Computed values

## NaSmP2S6 in P21/c
PBE0 results
formation enthalpy: -1.06 eV atom⁻¹

## pyrite-type OsTe2
optB86b-vdW results
formation enthalpy: -0.05 eV atom⁻¹

## NiCr2O4 in Fd-3m
r2SCAN results
formation enthalpy: -2.06 eV atom⁻¹
experiment: formation enthalpy = -1375.7 kJ/mol, or -2.0369 eV/atom (cubic, 298 K)

## layered perovskite Sr2Nb2O7 in Cmc21
PBE+D3 results
formation enthalpy: -2.98 eV atom⁻¹

## monticellite (CaMgSiO4) in Pnma
BLYP results
formation enthalpy: -3.10 eV atom⁻¹
experiment: formation enthalpy = -2251 kJ/mol (monticellite, 298 K)

## ScAg2 intermetallic in I4/mmm
r2SCAN results
formation enthalpy: -0.29 eV atom⁻¹

## Zn3P2S8 in P-4n2
HSEsol results
formation enthalpy: -0.58 eV atom⁻¹

## cubic TiBr4
OFR2 results
formation enthalpy: -1.24 eV atom⁻¹
experiment: formation enthalpy = -1.278 eV/atom (powder, 298.15 K, calorimetry of the direct reaction of titanium with bromine)